Calculated properties

Within SOGGA, a neutral vacancy on the Al sublattice (site 1 of 2) in ordered AlTa<sub>0.5</sub>Nb<sub>0.5</sub>O<sub>4</sub> (#5) (24-atom cell, μ<sub>i</sub> = μ<sub>i</sub>(pure element)) is found to have a defect formation energy of 11.76 eV.

Within DFT-HSE06, Ga<sub>4</sub>CuCo<sub>5</sub> (#123) (remark: doubtful: the run may have ended in a false, metastable or unconverged electronic or spin state) is found to have a net moment of 0.59 μB per atom.

Within DFT-r2SCAN, Cu<sub>2</sub>Sr<sub>3</sub>O<sub>5</sub> (#71) is found to have an energy of formation of -2.15 eV per atom.

The (11-20) surface of MgCa<sub>4</sub>Te<sub>5</sub> (#166) (t<sub>film</sub> = 4.4 Å) was studied in DFT (LDA), where its ionization potential equals 5.05 eV.

Within SCAN+rVV10, the (11-20) surface of AlGaBa (#187) (t<sub>film</sub> = 4.4 Å) (remark: doubtful: it includes the strain energy of another functional's geometry) is found to have a surface energy of 0.84 J/m².

Pd at the Sc position (site 3 of 3) in B-type Sc<sub>2</sub>O<sub>3</sub> (#12) (1-in-12 replacement) was studied in TM, where its net spin moment of the cell equals 1 μB and its largest spin moment on one atom equals 0.570 μB.

A neutral vacancy on the In sublattice (site 5 of 6) in GaIn<sub>6</sub>NAs<sub>6</sub> (#8) (42-atom cell, μ<sub>i</sub> = μ<sub>i</sub>(pure element)) was studied in mBEEF (remark: doubtful: it includes the strain energy of another functional's geometry), where its defect formation energy equals 3.48 eV.

A neutral Li interstitial in La2ScFeO6 (P-1) (30-atom cell) was studied in DFT-HSE06 (remark: not the ground state), where its computed widest gap near the Fermi level equals 1.248 eV, its computed gap between filled and empty levels equals 0.336 eV, its net spin moment of the cell equals 14 μB and its largest spin moment on one atom equals 4.138 μB.

Co at the Si position in X1-Lu<sub>2</sub>SiO<sub>5</sub> (1-in-4 replacement) was studied in r2SCAN+rVV10, where its computed widest gap near the Fermi level equals 2.101 eV and its computed gap between filled and empty levels equals 0.993 eV. As measured, undoped Lu2SiO5 (C2/c) has an optical gap of 6.6 eV (8 K).

The (110) surface of CoRu<sub>3</sub>V<sub>4</sub> (#123) (t<sub>film</sub> = 6.3 Å) was studied in DFT-r2SCAN (remark: doubtful), where its mean distance to the nearest neighbour equals 2.503 Å, its distance between the film's outermost nuclei equals 4.359 Å and its shortest distance between two atoms equals 2.382 Å.

The (010) surface of Bi<sub>2</sub>Au<sub>3</sub>Mg<sub>8</sub> (#65) (t<sub>film</sub> = 14.6 Å) was studied in HSE12s, where its density of states within about 0.2 eV of the Fermi level equals 0.319 states/eV per atom.

Within DFT-HSE06, InGa2Al2N5 (I4mm) is found to have an energy of formation of -0.39 eV per atom.

Within DFT-PBEsol, Cd at the Sc position in Sc<sub>2</sub>BaTe<sub>4</sub> (#63) (1-in-8 replacement) (remark: doubtful: it relaxed to a cell whose proportions differ from the given one's by over 8%) is found to have a computed gap between filled and empty levels of 0.000 eV.

Within PBEsol+SOC, AuCu3-type Pb<sub>3</sub>U (remark: not the ground state; doubtful) is found to have a net moment of 0.45 μB per atom.

ZnNiCoGe (#216) was studied in r2SCAN+rVV10, where its net moment equals 0.35 μB per atom.

Within DFT (LDA), the (001) surface of CrAl2 (I41/amd) (11.5 Å film) is found to have a work function of 4.52 eV.